First-principles data

## TaSi2C3 in Imm2
rev-vdW-DF2 results
volume: 11.6 Å³ per atom

## cubic ZrO<sub>2</sub>
PET-OMAD-S (machine-learned potential) results
volume: 10.8 Å³ per atom
measured: volume = 10.99 Å³/atom (diffraction)

## KC in I41/acd
DFT-PBEsol results
volume: 25.2 Å³ per atom
measured: volume = 26.00 Å³/atom (diffraction)

## rhombohedral BiNbLi<sub>2</sub>O<sub>6</sub> in R-3, +2.4% biaxial strain in the (0001) plane
PET-OMat-S+D3(BJ) (machine-learned potential) results
volume: 11.7 Å³ per atom

## monoclinic Ga<sub>3</sub>PAs<sub>2</sub> in Cc
GFN1-xTB (tight binding) results
volume: 23.5 Å³ per atom

## hexagonal GaMg<sub>14</sub>Sb in P-6m2
DFT-PBE results
volume: 22.5 Å³ per atom

## CdHg5Se6 in C2
DFT-PBE results
volume: 28.6 Å³ per atom

## tetragonal CuNaO in I4/mmm
DFT-PBEsol results
volume: 15.0 Å³ per atom
measured: volume = 15.27 Å³/atom (diffraction)

## InGa2AlO6 in R3, +1.5% biaxial strain in the (0001) plane
DFT-PBE results
volume: 10.6 Å³ per atom

## tetragonal PbSn<sub>2</sub>Si in P-4m2
PET-MAD-S 1.6 (machine-learned potential) results
volume: 32.6 Å³ per atom

## Ti2HF in P-4m2
DFT-PBEsol results
volume: 11.0 Å³ per atom

## tetragonal ordered Zr<sub>0.75</sub>Hf<sub>0.25</sub>O<sub>2</sub> in P-4m2, +1.5% biaxial strain in the (001) plane
MACE-MPA-0 (machine-learned potential) results
volume: 11.9 Å³ per atom